First-principles data

W2GeC (space group P6_3/mmc) by r²SCAN (remark: without LO-TO splitting) => highest Γ-point phonon frequency 622 1/cm
HfSiGe2O8 (space group Cmmm) by PET-OMAD-S (machine-learned potential) => B0 232 GPa
Al2BNP2 (space group Cm) by MACE-MPA-0 (machine-learned potential) (remark: without LO-TO splitting) => highest Γ-point phonon frequency 641 1/cm
Y2Si3 (space group Fdd2), on the lattice of Sc2Si3 by rSCAN => density of states within about 0.2 eV of the Fermi energy 0.321 states/eV per atom
InLiNa2Br4Cl2 (space group P1) by r²SCAN => average volume per atom 28.1 Å³/atom
Cu2V (space group Cmcm) by MACE-MPA-0 (machine-learned potential) => ΔHf 0.14 eV/atom
A15 AuNb3 by PET-OMat-S (machine-learned potential) => average volume per atom 18.0 Å³/atom [expt.: volume 17.73 Å³/atom (diffraction)]
MoP (space group P-6m2) by HSE12s => theoretical band gap 0.00 eV [expt.: band gap 0 eV (a metal, no gap)]
Pt2Ni2W (space group C2/m) by GGA-PBEsol => vL (polycrystal) 5.025 km s⁻¹, polycrystalline transverse sound velocity 2.567 km s⁻¹, Debye temperature from elastic constants 361.9 K
Ni2RhTi3 (space group P4/mmm) by r2SCAN+rVV10 => density of states within about 0.2 eV of the Fermi energy 1.158 states/eV per atom
VAg3O4 (space group Imm2) by r²SCAN => ΔHf -1.09 eV/atom
NiBa3O4 (space group R-3c), -2.4% uniaxial strain along [11-20] by HSE => average volume per atom 18.3 Å³/atom